Computed values

At the PBEsol level, Ti5Fe4Rh (P4/mmm) (remark: without LO-TO splitting) shows a highest optical phonon frequency at Γ of 371 cm^-1.

According to PBEsol, hexagonal Ti6ZnTe2 (No. 189) (remark: without LO-TO splitting) has a highest optical phonon frequency at Γ of 311 cm^-1.

According to PET-OMAD-S (machine-learned potential), rhombohedral CaMgAu2 (No. 166) (remark: without LO-TO splitting) has a highest optical phonon frequency at Γ of 260 cm^-1.

According to PET-OMat-S (machine-learned potential), tetragonal Y2NiAl4Si2 (No. 139) (remark: without LO-TO splitting) has a highest optical phonon frequency at Γ of 375 cm^-1.

According to PBEsol, LiLuS2 (I41/amd) (remark: without LO-TO splitting) has a highest optical phonon frequency at Γ of 297 cm^-1.

According to PBEsol, rhombohedral CsPtF6 (No. 166) (remark: without LO-TO splitting) has a highest optical phonon frequency at Γ of 617 cm^-1. In experiments on CsPtF6 (R-3), the highest zone-centre phonon is 636 cm⁻¹ (Raman).

At the PET-OMat-S (machine-learned potential) level, tetragonal CrGeO4 (No. 109) (remark: without LO-TO splitting) shows a highest optical phonon frequency at Γ of 735 cm^-1.

According to MACE-MPA-0 (machine-learned potential), cubic Co2ZnSi (No. 225) (remark: without LO-TO splitting) has a highest optical phonon frequency at Γ of 263 cm^-1.

According to PET-MAD-S 1.6 (machine-learned potential), RaCa2Sb2 (P-3m1) (remark: without LO-TO splitting) has a highest optical phonon frequency at Γ of 183 cm^-1.

According to PET-MAD-S 1.6 (machine-learned potential), rhombohedral V2AlC (vanadium aluminum carbide) (No. 160) (remark: without LO-TO splitting) has a highest optical phonon frequency at Γ of 699 cm^-1.

At the PBEsol level, orthorhombic Pd2Cu3Ga8 (No. 65) (remark: without LO-TO splitting) shows a highest optical phonon frequency at Γ of 236 cm^-1.

At the PET-MAD-S 1.6 (machine-learned potential) level, orthorhombic KLiBr2 (No. 63) (remark: without LO-TO splitting) shows a highest optical phonon frequency at Γ of 356 cm^-1.

At the MACE-MPA-0 (machine-learned potential) level, tetragonal Fe3Pt (No. 139) (remark: doubtful: it relaxed to a cell whose proportions differ from the given one's by over 8%; without LO-TO splitting) shows a highest optical phonon frequency at Γ of 228 cm^-1.

According to MACE-MPA-0 (machine-learned potential), tetragonal ZrNb4Mn5 (No. 123) (remark: without LO-TO splitting) has a highest optical phonon frequency at Γ of 266 cm^-1.

At the PBEsol level, AgCuTeO (P4/nmm) (remark: without LO-TO splitting) shows a highest optical phonon frequency at Γ of 580 cm^-1.

At the PET-MAD-S 1.6 (machine-learned potential) level, orthorhombic BaCuGa2 (No. 63) (remark: without LO-TO splitting) shows a highest optical phonon frequency at Γ of 215 cm^-1.

According to PBEsol, tetragonal Sc2BiO (No. 129) (remark: without LO-TO splitting) has a highest optical phonon frequency at Γ of 428 cm^-1.

According to MACE-MPA-0 (machine-learned potential), tetragonal Cs2IrCl4Br2 (No. 139) (remark: without LO-TO splitting) has a highest optical phonon frequency at Γ of 288 cm^-1.

According to PET-OMat-S (machine-learned potential), PtAuCuIn (I-4m2) (remark: without LO-TO splitting) has a highest optical phonon frequency at Γ of 167 cm^-1.

At the PBEsol level, rhombohedral Nb2Co3Zn2 (No. 166) (remark: without LO-TO splitting) shows a highest optical phonon frequency at Γ of 266 cm^-1.

According to SevenNet-0 (machine-learned potential), tetragonal TaPdZn2 (No. 123) (remark: doubtful: it relaxed to a cell whose proportions differ from the given one's by over 8%; without LO-TO splitting) has a highest optical phonon frequency at Γ of 203 cm^-1.

At the PET-OMat-S (machine-learned potential) level, trigonal Cd2SnS2Se (No. 156) (remark: without LO-TO splitting) shows a highest optical phonon frequency at Γ of 232 cm^-1.

According to PET-MAD-S 1.6 (machine-learned potential), tetragonal TiPtAuCu (No. 119) (remark: without LO-TO splitting) has a highest optical phonon frequency at Γ of 226 cm^-1.

According to PBEsol, Cr2Mn3Al (P4/mmm) (remark: without LO-TO splitting) has a highest optical phonon frequency at Γ of 377 cm^-1.

According to MACE-MPA-0 (machine-learned potential), tetragonal ZrPd2Al5 (No. 139) (remark: without LO-TO splitting) has a highest optical phonon frequency at Γ of 342 cm^-1.

At the PBEsol level, orthorhombic YCuO3 (No. 57) (remark: without LO-TO splitting) shows a highest optical phonon frequency at Γ of 696 cm^-1.

At the PBEsol level, La3Pt2CuIn3 (P-62m) (remark: without LO-TO splitting) shows a highest optical phonon frequency at Γ of 171 cm^-1.

According to PBEsol, monoclinic BaAs2P (No. 12) (remark: without LO-TO splitting) has a highest optical phonon frequency at Γ of 421 cm^-1.

According to PBEsol, hexagonal Sc3PdAl3Si2 (No. 189) (remark: without LO-TO splitting) has a highest optical phonon frequency at Γ of 372 cm^-1.

According to PET-MAD-S 1.6 (machine-learned potential), monoclinic Nb2Mo2CN3 (No. 10) (remark: without LO-TO splitting) has a highest optical phonon frequency at Γ of 667 cm^-1.

According to MACE-MPA-0 (machine-learned potential), trigonal BaRhTeO6 (No. 149) (remark: without LO-TO splitting) has a highest optical phonon frequency at Γ of 602 cm^-1.

According to PBEsol, hexagonal V4SnC2Se (No. 187) (remark: without LO-TO splitting) has a highest optical phonon frequency at Γ of 685 cm^-1.